| Crystal | Space group | Case | Functional | Result | expt. |
|---|---|---|---|---|---|
| InBGaAl2As5 | R3m | - | GGA-PBEsol | calculated density 4.718 g cm⁻³; mean nearest-neighbor separation 2.363 Å; cell length a 3.941 Å; unit cell dimension c 48.98 Å; mean first-shell distance ⟨R⟩ for the As site 2.428 Å | - |
| Nb3Cr3Ga2 | Pmm2 | - | GGA-PBE | calculated density 7.954 g cm⁻³; mean nearest-neighbor separation 2.458 Å; cell length a 4.903 Å; b-axis lattice constant 5.034 Å; unit cell dimension c 4.857 Å; ⟨d⟩ from the Nb site to its 14 NNs 2.861 Å | - |
| monoclinic vanadium dioxide | P21/c, no. 14 | - | GGA-PBE | calculated density 4.915 g cm⁻³; mean nearest-neighbor separation 1.930 Å; cell length a 4.780 Å; b-axis lattice constant 4.820 Å; unit cell dimension c 4.966 Å; cell angle beta (conventional cell) 101.6 degrees | density = 4.65 g/cm³ (monoclinic, X-ray density), a = 5.759, b = 4.531, c = 5.391 Å (single crystal, 300 K, synchrotron single-crystal X-ray diffraction, on the paper's own axes) |
| trigonal Zr2VSnSe8 | P-3m1, no. 164 | - | PBE+D3(BJ) | calculated density 5.846 g cm⁻³; mean nearest-neighbor separation 2.649 Å; cell length a 3.692 Å; unit cell dimension c 23.67 Å; ⟨d⟩ from the Zr site to its 6 NNs 2.678 Å | - |
| orthorhombic Fe7Pd | Cmmm, no. 65 | - | GGA-PBE | calculated density 8.489 g cm⁻³; mean nearest-neighbor separation 2.450 Å; cell length a 2.900 Å; b-axis lattice constant 4.149 Å; unit cell dimension c 16.17 Å; ⟨d⟩ from the Pd site to its 8 NNs 2.582 Å | - |
| monoclinic Zr2TiMoTe8 | P2/m, no. 10 | - | rev-vdW-DF2 | calculated density 6.812 g cm⁻³; mean nearest-neighbor separation 2.802 Å; cell length a 6.562 Å; b-axis lattice constant 3.776 Å; unit cell dimension c 13.25 Å; cell angle beta (conventional cell) 90.07 degrees | - |
| rock-salt TaC | Fm-3m | +1.5% uniaxial strain along [001] | GGA-PBEsol | calculated density 14.44 g cm⁻³; mean nearest-neighbor separation 2.218 Å; shortest C–neighbor distance in the first coordination shell 2.218 Å; maximum first-shell C–neighbour separation r_max 2.255 Å; average lateral strain -0.165 % | unstrained TaC (cubic, Fm-3m): density = 14.5 g/cm³ (293 K) |
| tetragonal Sr4MgZr3O10 | I-4m2, no. 119 | - | GGA-PBEsol | calculated density 4.423 g cm⁻³; mean nearest-neighbor separation 2.296 Å; cell length a 4.105 Å; unit cell dimension c 36.02 Å; mean first-shell distance ⟨R⟩ for the Zr site 2.054 Å | - |
| hexagonal NaCaP | P-62m, no. 189 | - | r2SCAN meta-GGA | calculated density 2.299 g cm⁻³; mean nearest-neighbor separation 2.902 Å; cell length a 7.394 Å; unit cell dimension c 4.305 Å; ⟨d⟩ from the Na site to its 12 NNs 3.159 Å | - |
| tetragonal WAs | I41md, no. 109 | - | r2SCAN meta-GGA | calculated density 13.22 g cm⁻³; mean nearest-neighbor separation 2.555 Å; cell length a 3.356 Å; unit cell dimension c 11.54 Å; ⟨d⟩ from the W site to its 6 NNs 2.558 Å | - |
| orthorhombic In4PBiSb2 | Pmm2, no. 25 | - | GGA-PBEsol | calculated density 5.955 g cm⁻³; mean nearest-neighbor separation 2.748 Å; cell length a 4.525 Å; b-axis lattice constant 4.526 Å; unit cell dimension c 12.84 Å; ⟨d⟩ from the Bi site to its 4 NNs 2.863 Å | - |
| rhombohedral CoPd | R-3m, no. 166 | - | GGA-PBE | calculated density 10.27 g cm⁻³; mean nearest-neighbor separation 2.649 Å; cell length a 2.679 Å; unit cell dimension c 12.90 Å; ⟨d⟩ from the Pd site to its 12 NNs 2.664 Å | - |
| monoclinic CrMnB8 | C2/m, no. 12 | - | GGA-PBE | calculated density 4.356 g cm⁻³; mean nearest-neighbor separation 1.791 Å; cell length a 7.176 Å; b-axis lattice constant 2.897 Å; unit cell dimension c 7.169 Å; cell angle beta (conventional cell) 98.28 degrees | - |
| tetragonal lithium indium oxide | P4/mmm, no. 123 | - | GGA-PBE | calculated density 6.009 g cm⁻³; mean nearest-neighbor separation 2.027 Å; cell length a 3.804 Å; unit cell dimension c 2.937 Å; ⟨d⟩ from the Li site to its 4 NNs 1.902 Å | - |
| orthorhombic Sn2CuO3 | Cmm2, no. 35 | - | r2SCAN meta-GGA | calculated density 5.618 g cm⁻³; mean nearest-neighbor separation 2.029 Å; cell length a 5.379 Å; b-axis lattice constant 16.13 Å; unit cell dimension c 4.755 Å; ⟨d⟩ from the Cu site to its 4 NNs 1.940 Å | - |
| orthorhombic Pb3Si5 | Amm2, no. 38 | - | GGA-PBEsol | calculated density 5.960 g cm⁻³; mean nearest-neighbor separation 2.489 Å; cell length a 4.234 Å; b-axis lattice constant 8.134 Å; unit cell dimension c 12.33 Å; ⟨d⟩ from the Pb site to its 4 NNs 2.723 Å | - |
| β-quartz germania | - | - | GGA-PBEsol | calculated density 3.526 g cm⁻³; mean nearest-neighbor separation 1.736 Å; cell length a 5.381 Å; unit cell dimension c 5.897 Å; ⟨d⟩ from the Ge site to its 4 NNs 1.736 Å | GeO2 (phase not stated): density = 4.25 g/cm³ |
| IrRu3Si4 | Pm | - | GGA-PBE | calculated density 9.182 g cm⁻³; mean nearest-neighbor separation 2.446 Å; cell length a 5.768 Å; b-axis lattice constant 2.979 Å; unit cell dimension c 6.396 Å; cell angle beta (conventional cell) 90.27 degrees | - |
| hexagonal Ni2In | P63/mmc | - | GGA-PBE | calculated density 9.077 g cm⁻³; mean nearest-neighbor separation 2.539 Å; cell length a 4.319 Å; unit cell dimension c 5.258 Å; mean first-shell distance ⟨R⟩ for the Ni site 2.750 Å | a = 4.179, c = 5.131 Å (β, Ni2In type) |
| GaAlP2 | R3m | - | r2SCAN meta-GGA | calculated density 3.234 g cm⁻³; mean nearest-neighbor separation 2.365 Å; cell length a 3.862 Å; unit cell dimension c 18.92 Å; ⟨d⟩ from the P site to its 4 NNs 2.365 Å | - |
| tetragonal AgZn2InSe4 | I-42m, no. 121 | - | GGA-PBE | calculated density 5.328 g cm⁻³; mean nearest-neighbor separation 2.537 Å; cell length a 5.928 Å; unit cell dimension c 11.87 Å; ⟨d⟩ from the Ag site to its 4 NNs 2.642 Å | - |
| Cd2Hg2S3Se | Pmm2 | - | DFT-LDA | calculated density 6.588 g cm⁻³; mean nearest-neighbor separation 2.527 Å; cell length a 4.149 Å; b-axis lattice constant 4.155 Å; unit cell dimension c 11.72 Å; ⟨d⟩ from the Hg site to its 4 NNs 2.552 Å | - |
| tetragonal YSbGa4Al2N8 | I-4m2, no. 119 | - | GGA-PBE | calculated density 5.178 g cm⁻³; mean nearest-neighbor separation 1.991 Å; cell length a 6.706 Å; unit cell dimension c 9.350 Å; ⟨d⟩ from the Sb site to its 4 NNs 2.231 Å | - |
| orthorhombic SZO | Amm2, no. 38 | - | GGA-PBE | calculated density 5.152 g cm⁻³; mean nearest-neighbor separation 2.175 Å; cell length a 4.167 Å; b-axis lattice constant 5.893 Å; unit cell dimension c 5.954 Å; minimum pair distance r_min around Zr sites 2.047 Å | SrZrO3 (Pnma): density = 5.45 g/cm³ |